First-principles data

[HSE06] BeO (space group #176), pressure: 4.5 GPa: calculated bandgap = 8.4 eV [lab value: BeO (P63mc) at ambient pressure: band gap 10.6 eV]
[HSE06] Rb2Li2CaZnSe4 (space group #21): calculated minimum direct band gap = 3.309 eV
[r2SCAN] VTa3CN3 (space group #156), in the unit cell of VW3CN3: average DOS within approximately ±0.2 eV of the Fermi level = 0.375 states/eV per atom
[PBEsol] NaBiSeTe (space group #160): elastic modulus C33 = 43.29 GPa, elastic modulus C44 = 19.17 GPa, ν_VRH = 0.261, polycrystalline longitudinal sound velocity = 3.055 km s⁻¹, S-wave velocity of the polycrystalline material = 1.738 km s⁻¹, θD from the mean sound velocity = 186.9 K
[HSE06] K2GeClBr3 (space group #71), in the unit cell of Rb2GeClBr3: calculated minimum direct band gap = 1.865 eV
[HISS] CdHg3Te3Se (space group #8): volume per atom = 33 Å3/atom
[HSE06] MnSbO2I (space group P21/m) (remark: not the ground state): calculated bandgap = 2.8 eV
[PBEsol] Cs5RbCl2Br4 (space group #12): average electron effective mass = 0.38 m_0
[r2SCAN] TiNb2Si2C5 (space group #156), in the unit cell of ZrNb2Si2C5: average DOS within approximately ±0.2 eV of the Fermi level = 0.369 states/eV per atom
[PBEsol] Ag3Cu5 (space group #65): bulk elastic modulus = 145 GPa
[r2SCAN] Ba2AlNbO6 (space group #225), +1.2% uniaxial deformation along [111]: softest optical mode frequency at q = 0 (negative if unstable) = 134.0 cm^-1, direction-averaged optical dielectric constant = 4.529, static refractive index n(0) averaged over directions = 2.128, extraordinary minus ordinary refractive index = 0.005
[PBEsol+SOC] Ni2PtFe (space group #123): total magnetic moment per atom = 1.2 μB/atom
[HSE06] Sr3Au2Mg2P4 (space group #164), in the unit cell of Sr3Ag2Mg2P4: softest optical mode frequency at q = 0 (negative if unstable) = 45.54 cm^-1
[rVV10] YBiO2I2 (space group #99), +3% biaxial strain in (001), no Poisson relaxation: calculated bandgap = 1.5 eV
[r2SCAN] CsCl-type CoSi (space group #221), biaxially strained by -1.5% in the (001) plane (remark: doubtful): ⟨σ∥⟩ (tension positive) = -3.519 GPa
[PET-MAD-S 1.6+D3(BJ) (machine-learned potential)] Rb4AlGa3Si2Ge2 (space group #44), +0.8% uniaxial deformation along [001]: softest optical mode frequency at q = 0 (negative if unstable) = 48.89 cm^-1
[PBEsol] VAl5 (space group #182): elastic modulus C33 = 213.4 GPa, elastic modulus C44 = 80.81 GPa, ν_VRH = 0.236, polycrystalline longitudinal sound velocity = 7.725 km s⁻¹, S-wave velocity of the polycrystalline material = 4.539 km s⁻¹, θD from the mean sound velocity = 606.8 K
[SCAN0] SiC (space group #44): calculated minimum direct band gap = 3.421 eV [lab value: SiC (3C, F-43m): smallest direct gap 6.0 eV (298 K)]
[PBEsol] BaGa (space group Imma): volume per atom = 30 Å3/atom
[r2SCAN] Hg4CdSe2Te3 (space group #44): a-axis lattice constant = 4.554 Å, unit cell dimension b = 4.556 Å, c = 31.75 Å, density = 7.339 g/cm³, average nearest-neighbor distance ⟨dNN⟩ = 2.761 Å, shortest Hg–X distance (X in the first shell) = 2.696 Å
[B3LYP] Mg3Cd2HgTe6 (space group #156): calculated minimum direct band gap = 1.724 eV
[PBEsol] NiCuSn4 (space group #123), +3.6% shear deformation between [110] and [001] (remark: doubtful): E(ε) − E(0) = 2.040 meV/atom
[r2SCAN] In2GaTe3 (space group P-3m1): volume per atom = 29 Å3/atom
[r2SCAN] Cd3In3P3Se2S (space group Cm), at 0.5 GPa: softest optical mode frequency at q = 0 (negative if unstable) = 43.73 cm^-1
[r2SCAN] CaZnOTe (space group P63mc): average electron effective mass = 0.27 m_0
[PET-OMat-S (machine-learned potential)] hexagonal CdTe: softest optical mode frequency at q = 0 (negative if unstable) = 28.03 cm^-1
[HSE06] Li2CoSnO4 (space group #10): mean interatomic distance between lithium and its 6 nearest neighbouring atoms = 2.199 Å
[PBEsol] wurtzite GaAs (space group P63mc): maximum zone-centre vibrational frequency of the computational cell = 264.2 cm^-1
[LDA] TlCdFCl2 (space group P21/m) (remark: doubtful: it includes the strain energy of another functional's geometry): formation energy = -1.5 eV per atom
[PBEsol] Al7In (space group Fm-3m): softest optical mode frequency at q = 0 (negative if unstable) = 67.51 cm^-1
[HSE06] KO3Cl phase II (remark: doubtful: it relaxed to a cell whose proportions differ from the given one's by over 8%): calculated minimum direct band gap = 7.191 eV [lab value: KO3Cl (P21/m): band gap 8.0 eV (reflection and photoemission yield spectra)]
[LDA] HfSn2GeO8 (space group #35): direction-averaged hole mass mh (harmonic mean) = 1.569 m_0